Simulation summary

We ran PBEsol on ordered Ba0.5Sr0.5Cl2 [P4/mmm] and found that its mean electronic dielectric constant ε∞ is 3.037, its zero-frequency electronic refractive index (directional average) is 1.743 and its optical anisotropy Δn (ne − no) is 0.005.
We ran PBE+D3(BJ) on a sheet of Ti2CO2 [I-4m2] (3 layers) and found that its nearest-neighbor distance averaged over all atoms is 1.879 Å, its separation of the outermost nuclei along the surface normal is 16.02 Å and its average interlayer spacing is 5.930 Å.
When the (010) facet of TiSi (titanium monosilicide) [Cmmm] (8.3 Å thick layer) is calculated with LDA (remark: doubtful: it includes the strain energy of another functional's geometry), the surface formation energy is 1.5 J/m^2.
We ran HSE06 on Al2NP(11-20) [P3m1] (5.2 Å thick layer) and found that its IP is 5.9 eV.
When SiGe2N4(010) [P21/m] (6.0 Å thick layer) is calculated with SevenNet-0 (machine-learned potential), the surface formation energy is 2.0 J/m^2.
When Zr substituting for Hf (next to 6 N) in TiHfCN [R3m] (25% Zr) is calculated with LDA, the density of electronic states g(E) within roughly 0.4 eV on either side of the Fermi level is 0.281 states/eV per atom.
When TiMoRe2(110) [Fm-3m] (6.6 Å thick layer) is calculated with r2SCAN+SOC, the density of electronic states g(E) within roughly 0.2 eV on either side of the Fermi level is 1.044 states/eV per atom.
We ran SCAN on Mo3SnS8 [P-6m2] and found that its density of electronic states g(E) within roughly 0.4 eV on either side of the Fermi level is 0.057 states/eV per atom.
When Cd2TiSnO6 [R3] is calculated with LDA, the volume per atom is 12 Å3/atom.
When ordered SrAl0.5In1.5S4 [Pm] is calculated with PBE+D3(BJ), the calculated bandgap energy is 2.4 eV.
We ran r2SCAN+rVV10 on a sheet of 3R-MoS2 [R3m] (1 layer) and found that its IP is 6.1 eV. As measured, MoS2 (2H monolayer, P63/mmc) has an ionisation energy of 6.02 eV (monolayer, UPS).
We ran PBEsol on ordered ScTa0.5Nb0.5N2(11-20) [P-6m2] (6.2 Å thick layer) and found that its vacuum work function is 2.8 eV.